[DFT-PBE] Sc2BeB5 (R-3m): atomic volume = 9 A^3/atom
[r2SCAN+U] MnFe4F15 (C2/c): atomic volume = 13 A^3/atom
[DFT (r2SCAN)] PbSiN2 (I-42d): atomic volume = 14 A^3/atom
[DFT-PBE] ScHfTi (P-6m2): atomic volume = 21 A^3/atom
[DFT (r2SCAN)] BaPd3Pb2 (P6mm): atomic volume = 24 A^3/atom
[r2SCAN+rVV10] K2Co(CO3)2 (I-42d): atomic volume = 14 A^3/atom
[DFT (r2SCAN)] VRe2Ga (P4/mmm), ISPIN = 1: atomic volume = 14 A^3/atom
[r2SCAN+U] CsCrF3 (I4/mcm): atomic volume = 17 A^3/atom
[DFT-PBE] VBeGe (Pnma): atomic volume = 12 A^3/atom
[DFT (r2SCAN)] K3Mn2P2F (P4/nmm): atomic volume = 22 A^3/atom
[DFT-PBE] HfCo3Si2 (P6/mmm): atomic volume = 13 A^3/atom
[DFT-PBE] Ca2FeN2 (C2/m): atomic volume = 16 A^3/atom
[r2SCAN+U] Rb2TlCrF6 (Fm-3m): atomic volume = 18 A^3/atom
[r2SCAN+rVV10] NaMgSb (P4/nmm): atomic volume = 27 A^3/atom; vs experimental value: volume = 27.57 Å³/atom (diffraction)
[r2SCAN+U] Ba2La2Mn4O11 (Pmmm): atomic volume = 13 A^3/atom
[r2SCANh] Ba2Sr2Nb2O9 (P63/m): atomic volume = 16 A^3/atom
[r2SCAN+rVV10] GdCl2 (P63/mmc): atomic volume = 26 A^3/atom
[DFT (r2SCAN)] Ba2CuO2Br (R-3m): atomic volume = 26 A^3/atom; vs experimental value: volume = 25.94 Å³/atom (diffraction)
[r2SCAN0] LiYF4 (Cmcm): atomic volume = 12 A^3/atom; vs experimental value: LiYF4 (I41/a): volume = 11.93 Å³/atom (diffraction)
[r2SCAN+rVV10] CuZr2NbSe6 (R-3): atomic volume = 22 A^3/atom
[DFT (r2SCAN)] BaMg2Ge2 (I4/mmm): atomic volume = 25 A^3/atom; vs experimental value: volume = 24.71 Å³/atom (diffraction)
[DFT (r2SCAN)] Li2OsTaO6 (Pc): atomic volume = 10 A^3/atom
[DFT (r2SCAN)] Cu5Al (P-62m): atomic volume = 12 A^3/atom
[DFT-PBEsol] Ni3SnSiP (Cmc21): atomic volume = 14 A^3/atom
[r2SCAN+U] CsFe2F6 (Imma): atomic volume = 16 A^3/atom; vs experimental value: CsFe2F6 (Pnma): volume = 15.69 Å³/atom (298 K, diffraction)
[DFT (r2SCAN)] LiScZrO4 (Pmn21): atomic volume = 12 A^3/atom
[DFT-PBE] CoPdP (P4/nmm): atomic volume = 13 A^3/atom
[DFT (r2SCAN)] Hf3Co3Ga3H2 (P-62m): atomic volume = 13 A^3/atom
[DFT (r2SCAN)] MnNiSb (F-43m): atomic volume = 19 A^3/atom; vs experimental value: volume = 17.29 Å³/atom (diffraction)
[DFT (r2SCAN)] B1 LaSb: atomic volume = 35 A^3/atom; vs experimental value: volume = 34.35 Å³/atom (diffraction)
[r2SCAN+rVV10] PbThF6 (C2): atomic volume = 14 A^3/atom
[DFT (r2SCAN)] BiAlF6 (R-3m): atomic volume = 11 A^3/atom